Computed values

As measured, the (111) surface of Nb (Im-3m) has a work function of 3.88 eV (bcc, single crystal, (111) face, thermionic emission). With GGA-PBEsol, we obtain for the (111) surface of Nb in Im-3m (3.8 Å film) a work function of 3.92 eV.

Calculations on In5Al3P2Sb6 in Pm with GGA-PBEsol yield an a-axis lattice constant of 8.812 Å, a lattice parameter b of 4.389 Å and a cell parameter along the c axis of 12.36 Å.

Calculations on the (100) surface of MgZnO2 in Ama2 (14.8 Å film) with GGA-PBE yield an E_surf of 1.28 J m⁻².

In experiments on bulk Li2CO3 (C2/c), the optical gap is 7.5 eV (roughly, between 7.1 and 7.6 eV by the onset's assumed shape, at 295 K, by reflection electron energy loss spectroscopy). Calculations on the (001) facet of zabuyelite (Li2CO3) in C2/c (11.5 Å film) with HSE06@PBE yield a theoretical band gap E_g of 6.80 eV.

With r²SCAN0, we obtain for Sn4Ge7Si in P3m1 (remark: doubtful) a theoretical largest gap near E_F of 0.281 eV and a theoretical energy separation between the highest filled and lowest empty states of 0.281 eV.

Calculations on the (11-20) surface of MoSiC2 in P3m1 (9.3 Å film) with r²SCAN+rVV10 (remark: doubtful: it includes the strain energy of another functional's geometry) yield an E_surf of 2.29 J m⁻².

Calculations on neutral Ti_{i} in TiPtSe2Te2 in Pm (24-atom cell, from the pure elements) with rev-vdW-DF2 (remark: doubtful: it includes the strain energy of another functional's geometry) yield an energy of formation of -0.20 eV.

With DFT-LDA, we obtain for the (100) facet of Ni2MnGa in I4/mmm (7.5 Å film) a net magnetization of 0.98 μB/atom.

With r2SCAN meta-GGA, we obtain for Li_{Cu} (site 5 of 6) in Cu15Al4 in P4/mmm (3.33% Li) an a-axis lattice constant of 3.637 Å, a cell parameter along the c axis of 17.72 Å, an average bond length at the dopant site (12 nearest neighbors) of 2.593 Å and a change in cell volume per atom of 0.273 %.

With DFT-LDA, we obtain for Li2AgAu5 in C222 a formation energy per atom of -0.35 eV per atom.

With DFT-LDA, we obtain for the (100) facet of TiSnO4 in I-4m2 (7.6 Å film) an E_surf of 0.92 J m⁻².

With GGA-PBEsol, we obtain for S_{N} (next to 1 In, 4 Sc and 1 Y) in YSc2InN4 in I4/mmm (1 in 16) an a-axis lattice constant of 4.674 Å, a cell parameter along the c axis of 9.344 Å, an average bond length at the dopant site (6 nearest neighbors) of 2.491 Å and a change in cell volume per atom of 2.871 %.

Calculations on InGaAsN in Pmc21 with revPBE (remark: doubtful: it includes the strain energy of another functional's geometry) yield an enthalpy of mixing ΔH_mix from the Pmc21 end members InGaN2 and InGaAs2 of 107.7 meV/atom.

With GGA-PBE, we obtain for the (11-20) surface of AgRu in P-6m2 (5.4 Å film) a density of states within about 0.2 eV of the Fermi energy of 1.187 states/eV per atom.

Calculations on N_{O} (next to 1 Al and 1 Ta) in Pb2AlTaO6 in P4/mmm (1 in 18) with GGA-PBE yield a substitution energy E_sub of 4.97 eV.

With GGA-PBEsol, we obtain for Al2B4N3P3 in Cm a theoretical band gap E_g of 0.00 eV.

Calculations on a neutral H interstitial in SiGe3N4O2 in P1 (30-atom cell, from the pure elements) with GGA-PBE (remark: doubtful: it includes the strain energy of another functional's geometry) yield an energy of formation of 1.94 eV.

In experiments on bulk Sb2S3 (Pnma), the smallest direct gap is 1.72 eV (single crystal, optical absorption). Calculations on a sheet of Sb2S3 in C2/m (2 layers) with PBE+D3(BJ) yield a theoretical minimum direct energy gap of 1.063 eV.

With GGA-PBEsol, we obtain for ReFe3 in P63/mmc a theoretical band gap E_g of 0.00 eV.

Calculations on Sb_{S} in chalcopyrite LiInS2 in I-42d (25% Sb) with DFT-LDA (remark: doubtful: the moment doesn't fit the electron count, so bands are partly filled on this k-mesh) yield a total magnetization of the cell of 0.788 Bohr magnetons and a highest spin moment of any atom of 0.236 Bohr magnetons.

With HSE06 hybrid DFT, we obtain for an isolated sheet of Bi4O4Cl3Br in Amm2 (2 layers) a theoretical band gap E_g of 3.47 eV.

With PBEsol+D3(BJ), we obtain for Sb_{Te} in chalcopyrite CuGaTe2 (1 in 16) (remark: doubtful: it includes the strain energy of another functional's geometry) a substitution energy E_sub of 0.81 eV.

Calculations on the (11-20) facet of CdHgSTe in R3m (8.7 Å film) with HSE06 hybrid DFT yield a theoretical band gap E_g of 1.70 eV.

With PET-OMat-S (machine-learned potential), we obtain for InVC2 in P63mc a formation energy per atom of 0.64 eV per atom.

With GGA-PBEsol, we obtain for the (11-20) facet of ordered Mg0.25Zn0.75O in R3m (6.4 Å film) a mean nearest-neighbour (NN) spacing of 1.898 Å, an extent of the slab's atomic coordinates along the surface normal of 4.866 Å and a separation of the closest pair of atoms of 1.842 Å.

With PET-MAD-S 1.6 (machine-learned potential), we obtain for the (001) facet of InCl in Cmcm (9.0 Å film) an E_surf of 0.15 J m⁻².

With HSE06 hybrid DFT, we obtain for an isolated sheet of ordered Sn0.25Ge0.75S a theoretical band gap E_g of 2.32 eV.

Calculations on neutral V_{Si} in Cd2SiGeAs4 in I-4 (32-atom cell, from the pure elements) with DFT-LDA (remark: doubtful: it includes the strain energy of another functional's geometry) yield an energy of formation of 3.08 eV.

When the (001) surface of NaCl (Fm-3m) is measured, the surface energy is 0.3 J/m² ((001) face, extrapolated to 0 K, cleavage or contact angle). With GGA-PBEsol, we obtain for the (001) surface of rock-salt NaCl in Fm-3m (14.0 Å film) an E_surf of 0.17 J m⁻².

With GGA-PBEsol, we obtain for Cu4TiS4 in I-42m an a-axis lattice constant of 5.370 Å, a cell parameter along the c axis of 10.49 Å, a ρ of 4.722 g/cm3, a mean nearest-neighbour (NN) spacing of 2.292 Å and a separation of the closest pair of atoms of 2.286 Å.

In experiments on bulk Pt (Fm-3m), the band gap is 0 eV (a metal, no gap). Calculations on the (111) facet of Pt in Fm-3m (4.6 Å film) with GGA-PBE yield a theoretical band gap E_g of 0.00 eV.

With vdW-DF-cx, we obtain for a sheet of Bi2Te3 in R-3m (2 layers) a reciprocal of the direction-averaged inverse hole effective mass of 0.276 m_0.